Calculated properties

Task: estimate the r²SCAN result for MnNbP$_{2}$ (No. 164).
Answer: magnetization M 0.62 μB/atom

Q: What does PBE give for spinel ZnCr$_{2}$S$_{4}$ (No. 227)?
A: The magnetization M is 0.86 μB/atom.
In the lab, ZnCr2S4 (Fd-3m) shows a saturation moment per atom of 0.8571 μB (single crystal, in a saturating field, 1.5 K, pulsed-field magnetisation).

Q: What does mBJ give for AgCrSe$_{2}$ (No. 160) (FM ordering)?
A: The magnetization M is 0.75 μB/atom.
In the lab, AgCrSe2 (hexagonal delafossite-type, polar R3m) shows a saturation moment per atom of 0.7 μB (single crystal, in a saturating field, pulsed-field magnetization).

Q: What does PBEsol give for Nb2TiMoO8 (Cm) (remark: not the ground state)?
A: The magnetization M is 0.10 μB/atom.

Task: estimate the LDA result for FePtNi6 (Pmm2) (+1.5% biaxial strain in the (001) plane).
Answer: magnetization M 0.85 μB/atom

Q: What does r²SCAN give for PtCoNiAl (No. 99)?
A: The magnetization M is 0.41 μB/atom.

Q: What does PBE give for Ni (Im-3m)?
A: The magnetization M is 0.54 μB/atom.
Experiment gives Ni (bcc, Im-3m) a saturation moment per atom of 0.52 μB (film under 3.5 nm thick on GaAs(001)).

Task: estimate the PBEsol result for spinel ZnNi$_{2}$O$_{4}$.
Answer: magnetization M 0.28 μB/atom

Q: What does LDA give for FePtPd$_{3}$Ni$_{3}$ (No. 115) (shear strain of +2.25% between the [001] and [100] directions)?
A: The magnetization M is 0.79 μB/atom.

Task: estimate the PBE result for SrCaRu$_{2}$O$_{6}$ (No. 121) (+3% uniaxial deformation along [100]).
Answer: magnetization M 0.38 μB/atom

Q: What does PBEsol give for LaVO$_{3}$ (No. 167) (shear strain of +1.5% between the [11$\bar{2}$0] and [1$\bar{1}$00] directions)?
A: The magnetization M is 0.40 μB/atom.

Task: estimate the LDA result for Sr2SnRuO6 (I4/m).
Answer: magnetization M 0.20 μB/atom

Q: What does PBE give for Mn$_{4}$P (No. 221) (remark: not the ground state)?
A: The magnetization M is 2.59 μB/atom.

Task: estimate the r²SCAN result for nichromite (NiCr$_{2}$O$_{4}$) (under biaxial strain of +3% in the (001) plane).
Answer: magnetization M 0.57 μB/atom
As measured, unstrained NiCr2O4 (spinel, Fd-3m) has a saturation moment per atom of 0.0471 μB (4 K).

Q: What does LDA give for cubic perovskite NdCoO$_{3}$ (remark: doubtful)?
A: The magnetization M is 0.67 μB/atom.

Q: What does PBEsol give for an ultrathin sheet of MgCuCl$_{4}$?
A: The magnetization M is 0.17 μB/atom.

Task: estimate the r²SCAN result for CoCu (No. 65) (under 20 GPa).
Answer: magnetization M 0.84 μB/atom

Task: estimate the HSEsol result for Sr$_{2}$MnFeO$_{6}$ (No. 123).
Answer: magnetization M 0.70 μB/atom

Task: estimate the r²SCAN result for Rb$_{2}$LiFe$_{3}$F$_{12}$ (No. 12).
Answer: magnetization M 0.28 μB/atom

Task: estimate the r²SCAN result for Rb$_{4}$K$_{2}$Co$_{2}$O$_{5}$ (No. 12).
Answer: magnetization M 0.00 μB/atom

Q: What does r²SCAN give for CdCl2-type NiCl$_{2}$ (No. 166) (under biaxial strain of +2% in the (0001) plane)?
A: The magnetization M is 0.67 μB/atom.

Q: What does r²SCAN give for Co2InGe (Fm-3m)?
A: The magnetization M is 0.43 μB/atom.

Q: What does r²SCAN give for HfCoNiSi$_{2}$ (No. 22) (I$\bar{4}$m2 ordered phase)?
A: The magnetization M is 0.22 μB/atom.

Q: What does r²SCAN give for TaVW$_{2}$S$_{8}$ (No. 25)?
A: The magnetization M is 0.15 μB/atom.

Task: estimate the r²SCAN result for CdMnBi$_{2}$ (No. 129) (remark: not the ground state).
Answer: magnetization M 0.94 μB/atom

Q: What does SCAN give for Mn$_{2}$AlB$_{2}$ MAB phase (No. 65)?
A: The magnetization M is 0.18 μB/atom.

Task: estimate the PBE+U result for BiMn$_{2}$VO$_{7}$ (No. 8) (under biaxial strain of -2% in the (001) plane).
Answer: magnetization M 0.73 μB/atom

Q: What does HSE06 give for LuVO$_{3}$ (No. 221) (remark: doubtful)?
A: The magnetization M is 0.40 μB/atom.

Task: estimate the r²SCAN result for RbZrFeAs$_{2}$ (No. 119) (FM ordering).
Answer: magnetization M 0.60 μB/atom

Task: estimate the HSE03 result for VCuBr2F (P2/m).
Answer: magnetization M 0.60 μB/atom

Task: estimate the PBE result for NiFe (No. 99) (under biaxial strain of -0.5% in the (001) plane).
Answer: magnetization M 1.59 μB/atom
Experimentally, unstrained NiFe (alloy, Fm-3m) has a saturation moment per atom of 1.64 μB (magnetic induction).

Task: estimate the PBEsol result for B2 AuTi (No. 221).
Answer: magnetization M 0.37 μB/atom